DFT results

We ran DFT (r2SCAN) on Hg$_5$STe$_4$ [Imm2, orthorhombic] and found that its volume is 33.5 Å³/atom.
We ran HSE06+D3(BJ) on NbMoS$_4$ [R3m, rhombohedral] (sheared by +1.5% between the [11$\bar{2}$0] and [1$\bar{1}$00] axes) and found that its calculated band gap is 0.00 eV.
When Sc$_4$IrCu$_2$Zn [R$\bar{3}$m, rhombohedral] is calculated with PET-OMAD-S (machine-learned potential), the bulk modulus is 102 GPa.
We ran PET-MAD-S 1.6+D3(BJ) (machine-learned potential) on Br$_3$F [Cmc2$_1$, orthorhombic] and found that its lowest optical phonon at the zone centre (negative if imaginary) is -25.34 cm⁻¹.
We ran rev-vdW-DF2 on Zr2I4BrCl [Pm] and found that its calculated band gap is 0.00 eV.
When RbY$_2$TlSe$_4$ [P$\bar{6}$m2, hexagonal] is calculated with DFT-PBEsol, the electron effective mass is 0.65 m_e.
When Pd3Au [Cmmm] is calculated with DFT-PBEsol, the transverse speed of sound in a polycrystal is 1.857 km/s and the elastic Debye temperature is 252.5 K.
We ran rVV10 on C$_7$H$_5$F$_2$NO [P2$_1$, monoclinic] (under 2 GPa) and found that its lowest optical phonon at the zone centre (negative if imaginary) is 67.47 cm⁻¹.
When Mg$_3$Au$_2$Zn [Cmmm, orthorhombic] is calculated with PBEsol+D3 (remark: doubtful: it includes the strain energy of another functional's geometry), the formation energy is -0.54 eV/atom.
When chlorothiazide (C$_7$H$_6$ClN$_3$O$_4$S$_2$) [P1, triclinic] (+1.5% (001) biaxial strain) is calculated with r2SCAN+D3(BJ)-ATM (remark: doubtful), the electron effective mass is 4.77 m_e.
We ran PET-MAD-S 1.6 (machine-learned potential) on La$_3$RhZn$_3$Sn$_2$ [P$\bar{6}$2m, hexagonal] and found that its formation energy is -0.68 eV/atom.
We ran SevenNet-0 (machine-learned potential) on SnMg$_2$F$_6$ [P$\bar{6}$2m, hexagonal] and found that its elastic constant C44 is 19.03 GPa, its Poisson's ratio (Hill average) is 0.329, its longitudinal speed of sound in a polycrystal is 4.847 km/s, its transverse speed of sound in a polycrystal is 2.447 km/s and its elastic Debye temperature is 339.2 K.
When ZnAuAlTe4 [I-4] is calculated with DFT-PBEsol, the volume is 28.6 Å³/atom.
We ran MACE-MPA-0 (machine-learned potential) on Ta$_3$NbRu$_3$Co [Amm2, orthorhombic] and found that its volume is 15.6 Å³/atom.
We ran MACE-MPA-0+D3(BJ) (machine-learned potential) on SiGeSb$_2$Se$_6$ [R$\bar{3}$, rhombohedral] (R$\bar{3}$ ordering, 0% unlike pairs) and found that its energy relative to the R3 order is 1.491 meV/atom.
When Ba2RuNbO6 [I4/mmm] is calculated with hybrid DFT (HSE06), the largest spin moment on one atom is 0.827 μB.
We ran HSE06+D3(BJ) on Zr$_4$S$_5$Se$_2$Te [P3m1, trigonal] (under 2 GPa) (remark: doubtful: the average over energy may be far from the value at the Fermi level itself, and can even change the other way) and found that its density of states within about 0.4 eV of the Fermi level is 0.247 states/eV per atom.
We ran DFT (r2SCAN) on wurtzite MgTe (sheared by +5.4% between the [1$\bar{1}$00] and [11$\bar{2}$0] axes) and found that its electron effective mass is 0.19 m_e.
Experimentally, unstrained In2Si2O7 (C2/m) has a density of 5112 kg/m³, or 5.112 g/cm³. We ran hybrid DFT (HSE06) on In$_2$Si$_2$O$_7$ [Fd$\bar{3}$m, cubic] (-1% (001) biaxial strain) and found that its density is 6.411 g/cm³, its mean distance to the nearest neighbour is 1.851 Å, its shortest distance from Si to its first shell of neighbours is 1.776 Å, its longest distance from Si to its first shell of neighbours is 1.793 Å and its strain normal to the (001) plane is 0.691 %.
In the lab, C8H7NO2 (P21) shows a volume of 9.86 Å³/atom (110 K, diffraction). We ran PET-MAD-S 1.6+D3(BJ) (machine-learned potential) on C$_8$H$_7$NO$_2$ [P2$_1$, monoclinic] and found that its volume is 9.5 Å³/atom.
When Li$_8$WSe$_3$O$_{16}$ [P2, monoclinic] is calculated with evGW0@PBEsol, the calculated band gap is 5.47 eV.
When beta-tridymite SiO$_2$ [P6$_3$/mmc, hexagonal] (sheared by +1.5% between the [11$\bar{2}$0] and [0001] axes) is calculated with mTASK (remark: doubtful), the hole mass (harmonic mean over directions) is 1.438 m_e.
We ran r2SCAN+rVV10 on Pb$_2$GeI$_6$ [R$\bar{3}$m, rhombohedral] and found that its hole mass (harmonic mean over directions) is 1.312 m_e, its shear modulus (Hill average) is 8.01 GPa, its Young's modulus (Hill average) is 20.46 GPa and its Poisson's ratio (Hill average) is 0.278.
We ran DFT-PBEsol on a two-dimensional structure of GeSb$_2$Te$_4$ and found that its lattice constant a is 4.181 Å, its mean distance to the nearest neighbour is 2.944 Å, its height between the outermost atoms is 10.91 Å, its shortest distance from Ge to its first shell of neighbours is 2.793 Å and its longest distance from Ge to its first shell of neighbours is 2.793 Å.
In experiments on C16H22O8 (P-1), the volume is 9.77 Å³/atom (293 K, diffraction). When C$_{16}$H$_{22}$O$_8$ [P$\bar{1}$, triclinic] is calculated with rVV10, the volume is 9.0 Å³/atom.
When Sr$_9$Cd$_4$Bi$_9$ [Pbam, orthorhombic] (+2% biaxial strain parallel to (010), zero out-of-plane strain) is calculated with r2SCAN+D3(BJ), the calculated band gap is 0.00 eV.
When SiGe2 [C2221] is calculated with SevenNet-0 (machine-learned potential), the volume is 21.2 Å³/atom.
We ran MACE-MPA-0 (machine-learned potential) on Zr$_2$SnC MAX phase and found that its bulk modulus is 157 GPa.
When WMo$_3$S$_6$Se$_2$ [Imm2, orthorhombic] (under 2 GPa) is calculated with PET-MAD-S 1.6+D3(BJ) (machine-learned potential), the volume is 17.8 Å³/atom.
When Co$_3$Si [Pm$\bar{3}$m, cubic] ((111)-layered antiferromagnetic order) is calculated with PBEsol+SOC, the density of states within about 0.4 eV of the Fermi level is 1.548 states/eV per atom, the largest spin moment on one atom is 0.000 μB and the energy relative to the ferromagnetic start is 4.03 meV per Co atom.
When TiV2CN2 [I4/mmm] is calculated with PET-OMat-S (machine-learned potential), the volume is 9.2 Å³/atom.
We ran SevenNet-0 (machine-learned potential) on V$_8$Al [Immm, orthorhombic] (remark: without LO-TO splitting) and found that its highest zone-center phonon is 272 cm-1.